Computed values

Crystal, Symmetry, Method, Remark, Volume [Å³ per atom], measured
Bi4 I4 S1 Se3, "Pm, monoclinic", AM05, doubtful: it relaxed to a cell whose proportions differ from the given one's by over 8%, 35.6, -
Ni3Sn2S2, R-3m, AM05, -, 15.8, volume 16.19 Å³/atom (diffraction)
hafnium titanium chloride (HfTiCl8), "P2, monoclinic", PBE+D3(BJ), -, 25.9, -
Ge4 S1 Sn1 Te4, "R3m, rhombohedral", WC, -, 26.6, -
W3Mo2 intermetallic, "C2/m, monoclinic", PET-OMat-S (machine-learned potential), -, 16.0, -
hexagonal WSi2, P6222, r2SCAN meta-GGA, -, 13.4, WSi2 (I4/mmm): volume 13.48 Å³/atom (diffraction)
BST 50/50, "Fm-3m, cubic", AM05, -, 12.3, -
WSeTe, Pm, PET-OMat-S+D3(BJ) (machine-learned potential), -, 22.5, -
Al1 Bi1 La1 O6 Sc1, "R3, rhombohedral", MACE-MPA-0+D3(BJ) (machine-learned potential), -, 12.2, -
VAsO5, P-1, PBE+D3(BJ), -, 14.9, "VAsO5 (P21/c): volume 11.92 Å³/atom (298 K, diffraction)"
yttrium indium nitride (Y2InN3), "Pmmm, orthorhombic", DFT (PBEsol), -, 13.8, -
PbFCl-type CaFCl, -, DFT (PBE), -, 17.7, volume 17.23 Å³/atom (diffraction)